Computed values

MoSi2-type Cr2Al, Cu(Cr), site fraction 1/18 | r2SCAN | substitution energy 0.21 eV
SrMgAgAuZn (C2) | PET-MAD-S 1.6 (machine-learned potential) | alloy formation enthalpy from the Imm2 parent compounds SrMgAg2Zn and SrMgAu2Zn -26.8 meV atom⁻¹
CaB2N4H16 (C2/m), neutral B(N), supercell size: 69 atoms | rVV10 | computed largest energy gap near the Fermi level 4.442 eV | computed HOMO-LUMO gap 4.442 eV
Mn3Ge (P6_3/mmc) | PBEsol | electronic density of states near the Fermi level (within about 0.4 eV) 1.227 states/eV per atom | spin polarization P close to the Fermi level 40.04 % | largest local spin magnetic moment μ_spin 1.460 μ_B; vs expt.: ordered moment 2.5 μB (for Mn, roughly, at 100 K, by neutron diffraction, on a powder)